Computed values

YPdGe2 (Cmcm), (001) surface, 6.4 Å film; DFT-HSE06; theoretical energy gap 0.0 eV
Sc3AlO (Pmmm); DFT-PBEsol; incompressibility 98 GPa
S2Zr(100) surface (P21/m, No. 11), d_slab = 14.4 Å; optB88-vdW (remark: doubtful: it includes the strain energy of another functional's geometry); surface energy per unit area 0.4 J m-2
Hg3ZnSe2Te2 (R3m), (11-20) surface, 8.8 Å film; DFT-r2SCAN; CBM depth below vacuum 4.3 eV
ordered W0.5Mo0.5S0.5Se1.5 (P21/m, No. 11); rVV10; theoretical lowest direct bandgap 1.203 eV
stibnite Sb2S3 (Pnma), Cd substituting for Sb (3-fold site), 1 in 16; DFT (LDA); theoretical largest energy gap near the Fermi level 1.049 eV; theoretical gap between the highest occupied and lowest unoccupied levels 0.000 eV [observed: undoped Sb2S3 (orthorhombic, Pnma): band gap 1.7 eV (300 K)]
N5Nb2Zr3(100) surface (C2/m, No. 12), d_slab = 4.6 Å; DFT-r2SCAN; E_vac − EF 4.3 eV
AgGa2PtSr (P4/nmm, No. 129); PET-OMat-S (machine-learned potential); incompressibility 72 GPa
GeS3Zn (R-3, No. 148); PET-MAD-S 1.6+D3(BJ) (machine-learned potential); E_f -0.5 eV per atom
Mn5Si3-type Si3Zr5, Co on the Si site, sublattice concentration 1/12; DFT (LDA); electronic DOS in a window of about ±0.4 eV centered on the Fermi energy 0.685 states/eV per atom
ordered In0.75Ga0.25Se0.5S0.5 (Cm, No. 8); r²SCAN+D3(BJ); theoretical largest energy gap near the Fermi level 1.654 eV; theoretical gap between the highest occupied and lowest unoccupied levels 1.654 eV
CoCs2FS2 (P-3m1, No. 164), neutral Co interstitial, 24 atoms per supercell; r²SCAN+rVV10; net μ_spin per cell 5 Bohr magnetons; maximum atom-resolved spin moment 1.686 Bohr magnetons
Ni2Co3Ru5 (Amm2); DFT-PBEsol; electronic DOS in a window of about ±0.4 eV centered on the Fermi energy 1.369 states/eV per atom; electron spin polarization in an energy window around EF -8.58 %; maximum atom-resolved spin moment 1.050 Bohr magnetons; ΔE_mix vs. I4/mmm NiRu4 and I4/mmm NiCo4 51.35 meV atom⁻¹
C4Ti2VW (R-3m, No. 166), Fe on the W site, sublattice concentration 1/4; r²SCAN-L (remark: doubtful: it includes the strain energy of another functional's geometry); substitution energy 1.3 eV
ClH2La (C2/m, No. 12); r²SCANh; theoretical energy gap 3.3 eV
As2LaLi3(10-10) surface (P-3m1, No. 164), d_slab = 11.2 Å; DFT-HSE06; CBM depth below vacuum 3.4 eV
AlPd8(001) surface (I4/mmm, No. 139), d_slab = 7.7 Å; vdW-DF; electronic DOS in a window of about ±0.2 eV centered on the Fermi energy 1.168 states/eV per atom
Al5Co2RhRu2 (P1, No. 1), Pt on the Co site (14-fold site), sublattice concentration 1/6; DFT-HSE06; substitution energy -2.0 eV
GaRhZn2 (P63/mmc, No. 194); PET-OMat-S (machine-learned potential) (remark: without LO-TO splitting); highest Γ-point phonon frequency 249 cm⁻¹
CuMgZr4 (P4/mmm, No. 123), neutral Zr on the Cu site, 24-atom simulation cell, with respect to the elemental phases; DFT-r2SCAN; energy of formation 1.8 eV
ordered Sn0.5Ge0.25Si0.25(010) surface (Pm, No. 6), H-terminated 10.6 Å slab; DFT-r2SCAN; centre-to-centre vertical distance between the film's highest and lowest atoms other than hydrogen 8.820 Å; minimum pair distance r_min (H atoms omitted) 2.403 Å
Ca2IN (P63/mmc, No. 194), neutral vacancy on the I sublattice, 32 atoms per supercell; DFT-HSE06 (remark: doubtful: the run may have ended in a false, metastable or unconverged electronic or spin state); theoretical largest energy gap near the Fermi level 1.589 eV; theoretical gap between the highest occupied and lowest unoccupied levels 0.000 eV; net μ_spin per cell 0.500 Bohr magnetons; maximum atom-resolved spin moment 0.009 Bohr magnetons
AlGePSr2(010) surface (P21/m, No. 11), d_slab = 4.2 Å; DFT-PBEsol; surface energy per unit area 0.6 J m-2
CuLa2Si2(010) surface (C2/m, No. 12), d_slab = 6.3 Å; DFT-PBEsol; surface energy per unit area 1.4 J m-2
ZnAl2O4 spinel (Fd-3m), Mo substituting for Al, 1 in 8; DFT-r2SCAN; net μ_spin per cell 3 Bohr magnetons; maximum atom-resolved spin moment 1.912 Bohr magnetons
TeZn, Sc on the Zn site, sublattice concentration 1/16; DFT-r2SCAN; unit-cell parameter a 6.159 Å; average bond length at the dopant site (4 nearest neighbors) 2.820 Å; relative change in volume per atom 2.261 %
Cl4FK2V (P4/mmm, No. 123), neutral vacancy on the vanadium sublattice, 32 atoms per supercell; r²SCAN+rVV10 (remark: doubtful: the average over energy may be far from the value at the Fermi level itself, and can even change the other way); electronic DOS in a window of about ±0.4 eV centered on the Fermi energy 0.375 states/eV per atom; electron spin polarization in an energy window around EF 57.05 %
BNi3 (I-4, No. 82); DFT-r2SCAN; V/N 9 Å^3/atom [observed: BNi3 (Pnma): volume 9.48 Å³/atom (293 K, diffraction)]
Mo7Ni (Im-3m, No. 229); DFT-r2SCAN; electronic DOS in a window of about ±0.4 eV centered on the Fermi energy 0.841 states/eV per atom
CF2Ti2 MXene, neutral F interstitial, 35-atom simulation cell, with respect to the elemental phases; r²SCAN+D3(BJ); energy of formation -2.4 eV
Sc6SeS5 (C2/m), (010) surface, 16.5 Å film; DFT-HSE06; E_vac − EF 2.6 eV
ordered Hf0.5Ti0.5NiGe2 (P4mm, No. 99), neutral Ti interstitial, 32-atom simulation cell, with respect to the elemental phases; optB88-vdW (remark: doubtful: it includes the strain energy of another functional's geometry); energy of formation 1.6 eV